{"formula": "InGeTe3", "sg": "R-3", "case": "(0001) surface", "xc": "HSE06, as a correction to r2SCAN+rVV10", "ionisation energy calculated with HSE06 [eV]": 5.41, "HSE06 electron affinity of the most stable surface [eV]": 4.46}
{"formula": "NiZr(BO3)2", "sg": "R-3", "case": "(01-12) surface, against: GaAs", "xc": "HSE06, as a correction to r2SCAN+U", "remark": "about 1.9 eV less on a face of like energy", "ionisation energy calculated with HSE06 [eV]": 8.77, "electron affinity (EA) from the HSE06 hybrid functional [eV]": 3.60}
{"formula": "LaAsTe", "sg": "Pnma", "case": "(111) surface", "xc": "HSE06, as a correction to r2SCAN+rVV10", "ionisation energy calculated with HSE06 [eV]": 4.21, "electron affinity (EA) from the HSE06 hybrid functional [eV]": 3.78}
{"formula": "CdZn2Te3", "sg": "Cc, monoclinic", "case": "(0 1 0) surface plane", "xc": "HSE06, as a correction to r2SCAN+rVV10", "ionisation energy calculated with HSE06 [eV]": 5.61, "electron affinity (EA) from the HSE06 hybrid functional [eV]": 3.47}
{"formula": "NaSi2N3", "sg": "Cmc21", "case": "(110) surface", "xc": "HSE06, as a correction to r2SCAN+rVV10", "ionisation energy calculated with HSE06 [eV]": 5.09, "HSE06 electron affinity of the most stable surface [eV]": -0.72}
{"formula": "LiCaAlF6", "sg": "P-31c", "case": "(10-10) surface", "xc": "HSE06, as a correction to r2SCAN+rVV10", "ionisation energy calculated with HSE06 [eV]": 10.79, "HSE06 electron affinity of the most stable surface [eV]": 0.48}
{"formula": "K2CoCr4O14·2H2O", "sg": "P-1, triclinic", "case": "(0 0 1) surface plane", "xc": "HSE06, as a correction to r2SCAN+rVV10", "ionisation energy calculated with HSE06 [eV]": 7.28, "HSE06 electron affinity of the most stable surface [eV]": 4.65}
{"formula": "AgV3O8", "sg": "C2/m, monoclinic", "case": "(0 0 1) surface plane", "xc": "HSE06, as a correction to r2SCAN+rVV10", "remark": "about 1.4 eV more on a face of like energy", "ionisation energy calculated with HSE06 [eV]": 6.43, "HSE06 electron affinity of the most stable surface [eV]": 5.30}
{"formula": "α-disodium molybdate", "case": "(1 0 0) surface plane", "xc": "HSE06, as a correction to r2SCAN+rVV10", "remark": "about 0.7 eV more on a face of like energy", "ionisation energy calculated with HSE06 [eV]": 7.64, "HSE06 electron affinity of the most stable surface [eV]": 1.64}
{"formula": "RbSmGeSe4", "sg": "P212121", "case": "(001) surface, atoms: as cut", "xc": "HSE06, as a correction to r2SCAN+rVV10", "remark": "4f levels left out", "ionisation energy calculated with HSE06 [eV]": 3.67, "electron affinity (EA) from the HSE06 hybrid functional [eV]": 1.22}
{"formula": "RbHg(NO3)Br2", "sg": "P63/mmc, hexagonal", "case": "(0001) surface plane", "xc": "HSE06, with the vacuum from r2SCAN+rVV10", "ionisation energy calculated with HSE06 [eV]": 6.77, "HSE06 electron affinity of the most stable surface [eV]": 2.53}
{"formula": "c-indium sesquioxide", "case": "(1 1 1) surface plane", "xc": "HSE06, as a correction to r2SCAN+rVV10", "ionisation energy calculated with HSE06 [eV]": 7.59, "electron affinity (EA) from the HSE06 hybrid functional [eV]": 4.94, "experiment": "electron affinity 4.18 eV ((111) face, 300 K, photoemission); In2O3 (Ia-3): ionisation energy 8.15 eV"}
{"formula": "HgGa4As4S", "sg": "Cm, monoclinic", "case": "(3 0 -2) surface plane, against: water", "xc": "HSE06, as a correction to r2SCAN+rVV10", "remark": "a learned potential puts a cut that couldn't be used 0.06 J/m² lower", "ionisation energy calculated with HSE06 [eV]": 5.45, "electron affinity (EA) from the HSE06 hybrid functional [eV]": 4.26}
{"formula": "LiCuIn2Te4", "sg": "I-4, tetragonal", "case": "(1 1 0) surface plane", "xc": "HSE06, as a correction to r2SCAN+rVV10", "ionisation energy calculated with HSE06 [eV]": 5.52, "HSE06 electron affinity of the most stable surface [eV]": 3.74}
{"formula": "α-neodymium sesquisulfide", "case": "(0 1 3) surface plane", "xc": "HSE06, as a correction to r2SCAN+rVV10", "remark": "about 1.7 eV more on a face of like energy; 4f levels left out", "ionisation energy calculated with HSE06 [eV]": 5.17, "electron affinity (EA) from the HSE06 hybrid functional [eV]": 4.01}
{"formula": "SrGa2As2O7", "sg": "R32", "case": "(0001) surface, atoms: as cut", "xc": "HSE06, as a correction to r2SCAN+rVV10", "ionisation energy calculated with HSE06 [eV]": 2.57, "electron affinity (EA) from the HSE06 hybrid functional [eV]": -2.82}
{"formula": "BaS3 (barium trisulfide)", "sg": "P-421m, tetragonal", "case": "(1 0 0) surface plane", "xc": "HSE06, as a correction to r2SCAN", "ionisation energy calculated with HSE06 [eV]": 5.92, "electron affinity (EA) from the HSE06 hybrid functional [eV]": 3.43}
{"formula": "Cs3Hg2MnCl9", "sg": "R-3m, rhombohedral", "case": "(10-11) surface plane", "xc": "HSE06, as a correction to r2SCAN+rVV10", "remark": "edges about 0.5 eV deeper on a face of like energy", "ionisation energy calculated with HSE06 [eV]": 6.34, "HSE06 electron affinity of the most stable surface [eV]": 4.14}
{"formula": "Ga2TeS2", "sg": "I41md", "case": "(110) surface", "xc": "HSE06, as a correction to r2SCAN+rVV10", "ionisation energy calculated with HSE06 [eV]": 6.02, "HSE06 electron affinity of the most stable surface [eV]": 3.06}
{"formula": "Tl2BiSbTe4", "sg": "P2/m, monoclinic", "case": "(0 0 1) surface plane", "xc": "HSE06, as a correction to r2SCAN+rVV10", "ionisation energy calculated with HSE06 [eV]": 3.80, "electron affinity (EA) from the HSE06 hybrid functional [eV]": 3.34}
{"formula": "CdAlSbTe", "sg": "Pmm2", "case": "(010) surface", "xc": "HSE06, as a correction to r2SCAN+rVV10", "remark": "from the mean of two faces 0.5 eV apart", "ionisation energy calculated with HSE06 [eV]": 4.93, "HSE06 electron affinity of the most stable surface [eV]": 3.91}
{"formula": "Mg2Ni2Ta2O9", "sg": "P-3c1, trigonal", "case": "(0001) surface plane", "xc": "HSE06, as a correction to r2SCAN+U+rVV10", "ionisation energy calculated with HSE06 [eV]": 6.41, "HSE06 electron affinity of the most stable surface [eV]": 1.33}
{"formula": "CuInGeS4", "sg": "I-4, tetragonal", "case": "(1 0 0) surface plane", "xc": "HSE06, as a correction to r2SCAN+rVV10", "ionisation energy calculated with HSE06 [eV]": 7.03, "HSE06 electron affinity of the most stable surface [eV]": 4.59}
{"formula": "Rb2NiO2", "sg": "I4/mmm", "case": "(001) surface", "xc": "HSE06, as a correction to r2SCAN+U+rVV10", "remark": "about 1.0 eV more on a face of like energy", "ionisation energy calculated with HSE06 [eV]": 4.32, "HSE06 electron affinity of the most stable surface [eV]": 0.22}
{"formula": "SrAlSiN3", "sg": "P21, monoclinic", "case": "(0 0 1) surface plane", "xc": "HSE06, as a correction to r2SCAN+rVV10", "remark": "about 0.3 eV more on a face of like energy", "ionisation energy calculated with HSE06 [eV]": 3.62, "HSE06 electron affinity of the most stable surface [eV]": -1.01}
{"formula": "Li2BeSiO4 (lithium beryllium silicate)", "sg": "C2221, orthorhombic", "case": "(1 1 0) surface plane", "xc": "HSE06, as a correction to r2SCAN+rVV10", "ionisation energy calculated with HSE06 [eV]": 7.78, "HSE06 electron affinity of the most stable surface [eV]": 0.05}
{"formula": "SbAsSe3", "sg": "Pnma", "case": "(001) surface", "xc": "HSE06, as a correction to r2SCAN+rVV10", "ionisation energy calculated with HSE06 [eV]": 5.23, "electron affinity (EA) from the HSE06 hybrid functional [eV]": 4.37}
{"formula": "CuZn2InSe4", "sg": "I-42m, tetragonal", "case": "(1 1 0) surface plane", "xc": "HSE06, as a correction to r2SCAN+rVV10", "ionisation energy calculated with HSE06 [eV]": 5.81, "HSE06 electron affinity of the most stable surface [eV]": 4.23}
{"formula": "HgAu2SnTe2Se2", "sg": "C2, monoclinic", "case": "(0 0 1) surface plane", "xc": "HSE06, as a correction to r2SCAN+rVV10", "ionisation energy calculated with HSE06 [eV]": 5.62, "HSE06 electron affinity of the most stable surface [eV]": 4.07}
{"formula": "pseudobrookite iron(III) titanate", "case": "(0 2 3) surface plane", "xc": "HSE06, as a correction to r2SCAN+U+rVV10", "ionisation energy calculated with HSE06 [eV]": 7.61, "electron affinity (EA) from the HSE06 hybrid functional [eV]": 4.04}
{"formula": "CdAl4Sb4S", "sg": "R3m, rhombohedral", "case": "(11-20) surface plane", "xc": "HSE06, as a correction to r2SCAN+rVV10", "ionisation energy calculated with HSE06 [eV]": 5.13, "HSE06 electron affinity of the most stable surface [eV]": 3.72}
{"formula": "BaCu2GeS4", "sg": "P3121, trigonal", "case": "(10-12) surface plane", "xc": "HSE06, as a correction to r2SCAN+rVV10", "remark": "about 0.3 eV less on a face of like energy", "ionisation energy calculated with HSE06 [eV]": 5.49, "HSE06 electron affinity of the most stable surface [eV]": 3.07}